Computed values

Al4PAs2Sb [I-42m] by DFT-PBEsol (remark: doubtful) -> average high-frequency dielectric constant 10.04, mean κ$_{lat}$ (T = 300 K) 30.62 W m⁻¹ K⁻¹, κ$_{ph}$(300 K) perpendicular to the c axis 31.57 W m⁻¹ K⁻¹, c-axis component of the lattice thermal conductivity tensor at 300 K 28.72 W m⁻¹ K⁻¹, κ$_l$,avg (300 K, no isotope scattering) 31.05 W m⁻¹ K⁻¹, isotropically averaged refractive index n(λ → ∞) 3.169
SrPdO$_3$ [P6$_3$mc, No. 186] by DFT (LDA) -> average high-frequency dielectric constant 5.697, isotropically averaged refractive index n(λ → ∞) 2.387
monoclinic BaCO$_3$ by DFT-PBEsol -> average high-frequency dielectric constant 2.849, isotropically averaged refractive index n(λ → ∞) 1.688; vs observed: BaCO3 (Pnma): refractive index 1.6 (pigment)
Rb$_2$PdF$_2$Cl$_2$ [Pmm2, No. 25] by AM05 -> average high-frequency dielectric constant 2.584, isotropically averaged refractive index n(λ → ∞) 1.607
BeHgS$_2$ [Pmc2$_1$, No. 26] by DFT-PBEsol (remark: doubtful) -> average high-frequency dielectric constant 7.463, isotropically averaged refractive index n(λ → ∞) 2.732
brownmillerite Sr2In2O5 [Ima2], -1.6% uniaxial strain along [100] by DFT-PBEsol (remark: doubtful) -> average high-frequency dielectric constant 4.318, isotropically averaged refractive index n(λ → ∞) 2.078
cubic perovskite KTaO$_3$ by r2SCAN+D3(BJ)-ATM -> average high-frequency dielectric constant 4.901, isotropically averaged refractive index n(λ → ∞) 2.214, double refraction (n$_e$ − n$_o$) 0.000; vs observed: electronic permittivity 4.3 (single crystal, infrared reflectivity), refractive index 2.14 (single crystal, long-wavelength electronic limit n_inf, extrapolated)
RbNaAuAs [Ama2, No. 40] by DFT-PBEsol (remark: doubtful) -> average high-frequency dielectric constant 8.970, isotropically averaged refractive index n(λ → ∞) 2.995